First-principles data

Formula, Symmetry, System, Method, Remark, Result, experimental value
LaCoC2, Amm2, -, r2SCAN, -, D(E) averaged from about 0.2 eV below to about 0.2 eV above E_F 0.325 states/eV per atom; mean carrier speed at the Fermi energy 1.978 10⁵ m/s, -
InGa3Sb3As, Pmm2, +0.75% uniaxial strain along [100], MACE-MPA-0 (machine-learned potential), -, average volume per atom 30 Å3/atom, -
face-centered cubic Pd, -, +1.5% biaxial strain in the (111) plane, LDA, -, in-plane ρλ product 4.494 10⁻¹⁶ Ω m²; ρ_0λ along c 3.515 10⁻¹⁶ Ω m²; E(ε) − E(0) 6.143 meV per atom; mean in-plane normal stress in the tension-positive convention 4.700 GPa, -
AgAl, Pmmn, -, PET-OMAD-S (machine-learned potential), -, average volume per atom 16 Å3/atom, AgAl (R-3m): volume = 17.18 Å³/atom (diffraction)
SrCa2Ga, P4/mmm, -, PET-OMat-S (machine-learned potential), -, Voigt–Reuss–Hill shear modulus 13.40 GPa; modulus of elasticity (Hill average) 33.37 GPa; single-crystal elastic constant C11 40.99 GPa; single-crystal elastic constant C12 15.95 GPa; single-crystal elastic constant C13 12.73 GPa; single-crystal elastic constant C33 33.00 GPa, -
Gd2Co5IrPt4, Immm, -, HISS, doubtful: the cell isn't fully relaxed, average volume per atom 17 Å3/atom, -
FeV, Pm-3m, -2% biaxial strain in the (001) plane, PET-OMat-S (machine-learned potential), -, frequency of the lowest Γ-point optical mode (negative values denote imaginary frequencies) 209.0 cm-1, -
SrPdO3, P6322, -, HSE06, -, calculated E_g 3.3 eV, -
Ba2VO4, I4/mmm, +2% biaxial strain in the (100) plane, HSE06, -, frequency of the lowest Γ-point optical mode (negative values denote imaginary frequencies) -171.8 cm-1, -
D03 Mn3Ga, -, -, r2SCAN, not the ground state; doubtful, D(E) averaged from about 0.2 eV below to about 0.2 eV above E_F 0.569 states/eV per atom; spin polarization P close to the Fermi level 26.41 %; maximum spin magnetic moment on a single atom 3.427 μ_B, "Mn3Ga (I4/mmm): ordered moment = 2 μB (powder, for Mn, neutron diffraction)"
PbCdSn2Se4, P2/m, -, LAK, -, average volume per atom 29 Å3/atom, -
SrAl2S4, I422, -, RS-DDH, -, calculated E_g 5.6 eV, -